Simulation summary

r²SCAN predicts that ordered Mg0.2Hg0.8S0.8Se0.2 (R3m, #160) (remark: without LO-TO splitting) has a maximum zone-center phonon frequency (no LO-TO splitting) of 355 cm⁻¹. r²SCAN predicts that PtZn2 (I4/mmm) has a calculated E_g of 0.00 eV. MACE-MPA-0 (machine-learned potential) predicts that BeHg3TeS3 (R3m, #160) (-0.8% uniaxial strain along [1-100]) has a cell volume per atom of 25.5 Å³/atom. r²SCAN gives Ca2SnSe3 (P-3m1, #164) a ΔH_f of -1.65 eV/atom. TM predicts that Re3Al2Si4 (C2, #5) has a D(E) averaged from about 0.2 eV below to about 0.2 eV above E_F of 0.290 states/eV per atom. TM gives CdO (Fm-3m, #225) (-0.8% biaxial strain in the (001) plane) a cell volume per atom of 13.1 Å³/atom. Experimentally, unstrained CdO (Fm-3m) has a volume of 12.94 Å³/atom (diffraction). HSE03 predicts that LaIrGaN (P4/nmm, #129) (on the lattice of LaPtGaN) has a D(E) averaged from about 0.2 eV below to about 0.2 eV above E_F of 0.309 states/eV per atom. GGA-PBEsol gives scheelite-type CaMoO4 (I41/a) (-1% uniaxial strain along [001]) a cell volume per atom of 12.7 Å³/atom. Experiment gives unstrained CaMoO4 (I41/a) a volume of 12.99 Å³/atom (298 K, diffraction). GGA-PBEsol predicts that In3TeSeS (P3m1) (remark: without LO-TO splitting) has a maximum zone-center phonon frequency (no LO-TO splitting) of 150 cm⁻¹. SOGGA11 predicts that HfMoSi2C4 (P3m1, #156) (+1% biaxial strain in the (0001) plane) has a cell volume per atom of 12.5 Å³/atom. HSEsol gives InGa2P3 (I-4m2) (+1.5% biaxial strain in the (001) plane) a calculated minimum direct energy gap of 1.840 eV. GGA-PBEsol gives TiTa3Si2 (Fmm2) a ΔH_f of -0.65 eV/atom. MS-PBEl predicts that Y3SbBi2 (P-3m1, #164) has a ΔH_f of -1.07 eV/atom. HSE predicts that Na2GeMoN4 (I-4, #82) (+1.6% uniaxial strain along [001]) has a calculated E_g of 2.82 eV. r²SCAN gives Si5C (P3m1, #156) a D(E) averaged from about 0.2 eV below to about 0.2 eV above E_F of 0.068 states/eV per atom. MACE-MPA-0 (machine-learned potential) gives Ta2Li (P2_1/m, #11) a cell volume per atom of 17.6 Å³/atom. r2SCAN+D3(BJ) gives IrSF (P3m1, #156) (remark: doubtful) an average electron effective mass of 1.28 m_0. HSE gives ordered Mg0.25Zn0.75S (P-43m, #215) a calculated E_g of 3.52 eV. Experimentally, Mg0.25Zn0.75S (alloy, P63mc) has a band gap of 3.95 eV (film, 300 K, optical transmission). r²SCAN gives hexagonal LiO (-0.8% biaxial strain in the (0001) plane) a calculated E_g of 2.73 eV. In the lab, unstrained LiO (P63/mmc) shows an optical gap of 3.0 eV (powder, 295 K, UV/Vis diffuse reflectance). HSE predicts that MgRhZn (Amm2, #38) (+1% biaxial strain in the (100) plane) has a calculated E_g of 0.00 eV. GFN1-xTB (tight binding) gives rhombohedral MoS2 (-1.5% uniaxial strain along [11-20]) (remark: doubtful: it relaxed to a cell whose proportions differ from the given one's by over 8%) an elastic strain energy of 1.794 meV per atom and an axial stress under uniaxial loading (tensile positive) of -2.177 GPa. GGA-PBEsol gives ordered Ta0.25Nb0.75NiGa (P-43m, #215) a transverse acoustic velocity v_T in polycrystalline form of 3.203 km/s and a θ_D from elastic constants of 428.3 K. r²SCAN predicts that ordered Cd0.75Zn0.25S0.25Te0.75 (R3m, #160) (-3% biaxial strain in the (11-20) plane) (remark: without LO-TO splitting) has a maximum zone-center phonon frequency (no LO-TO splitting) of 281 cm⁻¹. r2SCAN+D4+SOC predicts that ordered AgZnInTe1.5Se1.5 (P1, #1) (remark: doubtful: the gap is so narrow that the bands may be inverted) has an average electron effective mass of 0.06 m_0. HSE12 gives C15 TiCo2 (+2% biaxial strain in the (110) plane) a lowest optical-branch frequency at the BZ center (negative for an imaginary mode) of -123.5 cm⁻¹. HSE03+SOC predicts that Zr3Hf2AlC2 (P3m1, #156) (on the lattice of Zr3Ta2AlC2) has a D(E) averaged from about 0.2 eV below to about 0.2 eV above E_F of 0.314 states/eV per atom. GGA-PBEsol predicts that RbAgBr2 (R-3m, #166) has a cell volume per atom of 29.7 Å³/atom. HSE predicts that CaS3 (Aea2, #41) has a calculated minimum direct energy gap of 1.948 eV. GGA-PBEsol gives TiSi3C4 (R3m, #160) (at 8 GPa) a cell volume per atom of 10.6 Å³/atom. r2SCAN+rVV10 predicts that hexagonal GeSb4Te7 (P-3m1, #164) (+0.75% uniaxial strain along [11-20]) has a strain averaged over the two transverse directions of -0.242 %. r²SCAN predicts that inverse Heusler Mn2NiGa (F-43m, #216) has a cell volume per atom of 13.6 Å³/atom. DD-r2SCANH+SOC gives Fr2KAsH2F4 (I4/mmm) a calculated E_g of 4.33 eV.